Simulation summary

Crystal, Space group, System, Theory, Remark, Result, expt.
Ti₄C₃, R3̄m, -, LDA, -, density of states within about 0.2 eV of the Fermi level 0.742 states/eV per atom, -
MoReS₄, Cm, +0.5% biaxial strain in the (100) plane, PBE+D3(BJ), -, "density of states within about 0.2 eV of the Fermi level 0.462 states/eV per atom; energy relative to the unstrained cell 0.493 meV/atom; mean in-plane stress, positive in tension 0.926 GPa", -
SrFeO₂, P4/mmm, -, WC, -, density of states within about 0.2 eV of the Fermi level 0.482 states/eV per atom; mean Fermi velocity 3.571 10⁵ m/s; spin polarisation near the Fermi level -59.14 %; largest spin moment on one atom 2.621 μB, "ordered moment 3.6 μB (for Fe, at 10 K, by neutron diffraction, on a powder)"
VTi₂Si₆, Fmmm, on the lattice of VW2Si6, PBE, -, density of states within about 0.2 eV of the Fermi level 0.642 states/eV per atom, -
TaCrN₂, P3̄m1, -, PBE, -, density of states within about 0.2 eV of the Fermi level 0.621 states/eV per atom; mean Fermi velocity 2.853 10⁵ m/s; spin polarisation near the Fermi level 9.32 %; largest spin moment on one atom 1.367 μB, -
Co₆Pd, C2/m, -, WC, -, density of states within about 0.2 eV of the Fermi level 1.035 states/eV per atom; spin polarisation near the Fermi level -72.96 %; largest spin moment on one atom 1.706 μB, -
FeNbS₂Se₂, P6̄m2, -, LDA (VWN), -, density of states within about 0.2 eV of the Fermi level 0.729 states/eV per atom; spin polarisation near the Fermi level -10.12 %; largest spin moment on one atom 1.666 μB, -
beta-nickel monoaluminide, -, +3% shear strain between [110] and [001], r2SCAN, -, density of states within about 0.2 eV of the Fermi level 0.398 states/eV per atom; mean Fermi velocity 7.531 10⁵ m/s; energy relative to the unstrained cell 4.315 meV/atom; shear stress 3.956 GPa, -
PdMoTe4, P-3m1, at 1.5 GPa, LDA, -, density of states within about 0.2 eV of the Fermi level 0.614 states/eV per atom, -
AgInV₂O₆, P4/mmm, at 16 GPa, r2SCAN, -, density of states within about 0.2 eV of the Fermi level 0.293 states/eV per atom; spin polarisation near the Fermi level 34.78 %, -
Y2Re2AlSb, Amm2, -, RPBE, -, density of states within about 0.2 eV of the Fermi level 0.699 states/eV per atom, -
TiRu, Pm3̄m, on the lattice of ZrRu, PBEsol, -, density of states within about 0.2 eV of the Fermi level 0.275 states/eV per atom; mean Fermi velocity 5.756 10⁵ m/s, -
HfZrVN3, Imm2, -, PBEsol, -, density of states within about 0.2 eV of the Fermi level 0.397 states/eV per atom, -
PtNiAlAs, Pmn2₁, +1.5% biaxial strain in the (001) plane, revPBE, -, density of states within about 0.2 eV of the Fermi level 0.329 states/eV per atom, -
hexagonal rhenium diboride, P6₃/mmc, at 2 GPa, PBE, -, density of states within about 0.2 eV of the Fermi level 0.213 states/eV per atom, -
HfPtSe4, P2/m, at 8 GPa, optB88-vdW, doubtful, density of states within about 0.2 eV of the Fermi level 0.117 states/eV per atom, -
purple plague (AuAl₂), -, "+1.5% uniaxial strain along [001], other dimensions held", PBEsol+SOC, -, density of states within about 0.2 eV of the Fermi level 0.298 states/eV per atom; mean Fermi velocity 10.31 10⁵ m/s, -
ordered Zr₀.₅Ti₀.₅Si, Pmn2₁, -0.5% biaxial strain in the (001) plane, RPBE, -, density of states within about 0.2 eV of the Fermi level 0.297 states/eV per atom, -
LiAs, P4/mmm, -, WC, -, density of states within about 0.2 eV of the Fermi level 0.253 states/eV per atom; mean Fermi velocity 13.33 10⁵ m/s, -
RuNiAl₄, R3̄m, on the lattice of RuNiSi4, r2SCAN, -, density of states within about 0.2 eV of the Fermi level 0.476 states/eV per atom, -
FeCoPt₂, Fm3̄m, -, PBE, not the ground state, density of states within about 0.2 eV of the Fermi level 1.330 states/eV per atom; mean Fermi velocity 2.620 10⁵ m/s; spin polarisation near the Fermi level -81.51 %; largest spin moment on one atom 2.958 μB, -
RuSi2, Fm-3m, -, PBEsol, -, density of states within about 0.2 eV of the Fermi level 0.731 states/eV per atom; mean Fermi velocity 5.774 10⁵ m/s, -
ordered Ta₀.₅Nb₀.₅Co₂, F4̄3m, spins ferromagnetic, PBEsol, -, density of states within about 0.2 eV of the Fermi level 1.501 states/eV per atom; spin polarisation near the Fermi level -5.71 %, -
WCS, C2/m, at 7.5 GPa, PBE, -, density of states within about 0.2 eV of the Fermi level 0.393 states/eV per atom, -
Hf₄TiC₂N₃, R3m, -1.5% uniaxial strain along [0001], PBEsol, -, "density of states within about 0.2 eV of the Fermi level 0.246 states/eV per atom; energy relative to the unstrained cell 3.431 meV/atom; uniaxial stress, positive in tension -6.452 GPa", -
HfW₂VN₂, P4mm, at 4 GPa, LDA, -, density of states within about 0.2 eV of the Fermi level 0.422 states/eV per atom, -
palladium dibromide, R3̄m, -, LDA, -, density of states within about 0.2 eV of the Fermi level 1.354 states/eV per atom; mean Fermi velocity 2.814 10⁵ m/s, -
B2 ErZn, Pm3̄m, "+2% uniaxial strain along [110], other dimensions held", PBE, -, density of states within about 0.2 eV of the Fermi level 8.027 states/eV per atom; mean Fermi velocity 0.468 10⁵ m/s; spin polarisation near the Fermi level -92.19 %; largest spin moment on one atom 2.401 μB, -
Ag₃Mo, Fm3̄m, -, LDA (VWN), not the ground state, density of states within about 0.2 eV of the Fermi level 1.218 states/eV per atom; mean Fermi velocity 1.703 10⁵ m/s; spin polarisation near the Fermi level 38.19 %; largest spin moment on one atom 0.359 μB, -
BP, P-6m2, -, BLYP, -, density of states within about 0.2 eV of the Fermi level 0.319 states/eV per atom; mean Fermi velocity 13.87 10⁵ m/s, -
InGaNSb, P3m1, -, PBE, -, density of states within about 0.2 eV of the Fermi level 0.202 states/eV per atom, -
Hf₃Bi₂S₃, P6̄2m, -, PBE, -, density of states within about 0.2 eV of the Fermi level 0.224 states/eV per atom, -